DFT results

zinc-blende GaAs in F-43m, -4.5% biaxial strain in the (111) plane by r²SCAN+rVV10 (remark: doubtful) -> electron effective mass m* 0.32 m₀; vs experiment: unstrained GaAs (F-43m): electron mass = 0.065 m_e (298 K)
ScInN2 in P-4m2, no. 115 by LDA -> electron effective mass m* 0.28 m₀
CuAu-type InGaP2 by WC -> electron effective mass m* 0.09 m₀; vs experiment: InGaP2 (alloy, F-43m): electron mass = 0.092 m_e (film, optically detected cyclotron resonance)
AlBAs2 in R3m, no. 160 by PBE -> electron effective mass m* 0.12 m₀
zinc-blende InP in F-43m, +0.75% biaxial strain in the (001) plane by PBEsol -> electron effective mass m* 0.04 m₀; vs experiment: unstrained InP (zincblende, F-43m): electron mass = 0.077 m_e (300 K)
BGaP2 in P-4m2, no. 115 by MS2 -> electron effective mass m* 0.26 m₀
Ge2STe in R3m, no. 160 by rev-vdW-DF2 -> electron effective mass m* 0.34 m₀
wurtzite zinc sulfide in P63mc, no. 186, -3% uniaxial strain along [0001] by PBE -> electron effective mass m* 0.18 m₀; vs experiment: unstrained ZnS (P63mc): electron mass = 0.28 m_e (experimental value quoted from Madelung's 1992 compilation)